dizirconium silicide (Zr2Si) (I4/mcm, No. 140), [110] axis strained uniaxially by +2.4% | LDA | calculated energy band gap 0.00 eV [measured: unstrained Zr2Si (tetragonal, I4/mcm): band gap = 0 eV (metallic, no gap)]
Cd3ZnS2Te2 (R3m, No. 160), (0001) biaxial strain, ε = -1% | TPSS | calculated energy band gap 0.26 eV
Ti6RhPd (Pm-3, No. 200) | rev-vdW-DF2 | calculated energy band gap 0.00 eV
ZnAl2SnN4 (I-42m, No. 121) | HSE06 | calculated energy band gap 2.93 eV
Cs2LiLuI6 (P4/mmm), P4/mmm order with 33% unlike pairs | PBEsol+D3(BJ) | calculated energy band gap 1.53 eV
C8H6N2O2S4 (P-1) | optB88-vdW | calculated energy band gap 1.14 eV
Tl2NiCl5 (I4mm, No. 107) | mTASK | calculated energy band gap 0.89 eV
VPt4Ge3 (I4/mmm, No. 139) | PBEsol+DMFT | calculated energy band gap 0.00 eV
Al6Se5S (P3m1, No. 156), (0001) biaxial strain, ε = -1.5% | DD-PBE0 | calculated energy band gap 2.28 eV
ZrAu3 (Pmmn, No. 59), (010) biaxial strain, ε = +3% | r²SCAN | calculated energy band gap 0.00 eV
Ce3Ni2B2N3 (I4/mmm), -1% biaxial strain in the (001) plane | HISS | calculated energy band gap 0.00 eV
Ba2Pd6GeAs (R-3m) | optB86b-vdW | calculated energy band gap 0.00 eV
Fe2NiB (I-4, No. 82), [001] axis strained uniaxially by +0.5% | HSE06 | calculated energy band gap 0.00 eV
sodium metatantalate (NaTaO3) (Pnma, No. 62), 3 GPa | HSE06 | calculated energy band gap 3.89 eV [measured: NaTaO3 (perovskite, Pnma) at ambient pressure: band gap = 4.0 eV (powder, diffuse reflectance)]
4H-zinc monosulfide, (11-20) biaxial strain, ε = +0.5% | GW (G0W0 from r2SCAN) | calculated energy band gap 3.47 eV [measured: unstrained ZnS (4H, P63mc): band gap = 3.85 eV]
BaPtGe (P213) | TPSS | calculated energy band gap 0.00 eV
TaCoNiGa (F-43m), on the lattice of TaCoNiAl | HSE06 | calculated energy band gap 0.00 eV
Ge3Cl4Br2 (P-3m1, No. 164) | GLLB-SC | calculated energy band gap 4.01 eV
NiAu2InBi (P3m1, No. 156), keeping the PdAu2InBi lattice | r2SCAN+rVV10 | calculated energy band gap 0.00 eV
CoPtGeSi (Pmc21, No. 26), sheared by +1.8% between the [001] and [100] axes | HSE06 | calculated energy band gap 0.00 eV
Ti4ZrFe5 (P4/mmm) | MS-PBEl | calculated energy band gap 0.00 eV
Cu4Si (I4/m, No. 87), [110] axis strained uniaxially by +1% | HSE12 | calculated energy band gap 0.00 eV
Ti4InPbN2 (P-6m2, No. 187) | revTPSS | calculated energy band gap 0.00 eV
In3GaN3Sb (P3m1, No. 156) | HSEsol | calculated energy band gap 0.00 eV